First-principles data

Crystal & Symmetry & Functional & Result & expt. \\
\hline
CsTlWO4 & P-3m1 & HSE & calculated lowest direct bandgap 5.29 eV; density ρ 6.15 g/cm^3; energy relative to competing phases 20 meV per atom & - \\
tellurium dioxide (TeO$_2$) & P$\bar{4}$2$_1$c, No. 114 & HSE & calculated lowest direct bandgap 4.75 eV; bandgap calculated with spin–orbit coupling (SOC) 4.59 eV; density ρ 5.12 g/cm^3; energy relative to competing phases 24 meV per atom & TeO2 (alpha-TeO2 (paratellurite), P41212): smallest direct gap = 3.79 eV (powder, diffuse reflectance spectroscopy); TeO2 (paratellurite, P41212): density = 5.9 g/cm³ (single crystal, 293 K); TeO2 (α, P41212): optical gap = 3.75 eV \\
LiBeSbF$_6$ & P2$_1$, No. 4 & HSE & calculated lowest direct bandgap 6.62 eV & - \\
fergusonite LaNbO4 & C2/c & HSE & calculated lowest direct bandgap 5.43 eV & band gap = 4.35 eV (monoclinic fergusonite, powder, UV-vis diffuse reflectance) \\